DFT results

Crystal	Space group	Method	Remark	Result	measured
KSbSr	P63/mmc, #194	r2SCAN+rVV10	-	net magnetization 0.00 μB/atom	-
(0001)-oriented CsTe2Zr surface	R-3m, #166	r2SCAN+rVV10	-	surface formation energy 0.44 J/m²	-
HfO2: monoclinic HfO2 with 1 Mg and 1 O added, in charge state +2, structure e8fab4	-	our DFT code (PBEsol)	-	energy relative to the starting structure 0.06 eV	-
vacancy-ordered double perovskite Cs2SnBr6	Fm-3m	rev-vdW-DF2	-	crystallographic density Dx 4.53 g/cm3; E_compound − E_competing phases -81 meV/atom	-
Ba2CoO6W	Fm-3m, #225	r2SCAN+U	-	largest atom-resolved magnetic moment 2.65 Bohr magnetons; saturation magnetisation μ_0M_s 0.00 T; E(lowest non-FM order) − E(FM) -7 meV per magnetic atom	ordered moment 2 μB (cubic double perovskite, rock-salt ordered, powder, for Co, 2 K, neutron diffraction), saturation moment per atom 0.21 μB (in a saturating field, 1.6 K, pulsed-field magnetization)
NdZnON	P63mc	DFT (r2SCAN)	-	E_f -1.62 eV per atom	-
Cu4Si6Zr3	I4/mmm, #139	DFT (r2SCAN)	-	E_f -0.54 eV per atom	-
Bi8LaO18Sm3	Cm, #8	DFT (r2SCAN)	4f moments left out	net magnetization 0.00 μB/atom	-
F4IRb	I4/mcm, #140	r2SCAN+rVV10	-	volume 20.3 Å³ per atom	-
Ca2O(OH)2	P-3m1	DFT (r2SCAN)	-	E_f -2.33 eV per atom	-
Ca center in 1e18 cm⁻³ doped Ga18In18N36 of thickness 250 nm	-	VASP (HSE06 on PBE+U geometries)	-	Et − Ev 0.5262 eV; log10 of the trap-assisted (SRH) recombination lifetime -8.87 s; open-circuit photovoltage 1.20 V	-
hcp technetium	P63/mmc, #194	DFT (PBE)	-	volume 14.4 Å³ per atom	volume 14.30 Å³/atom (diffraction)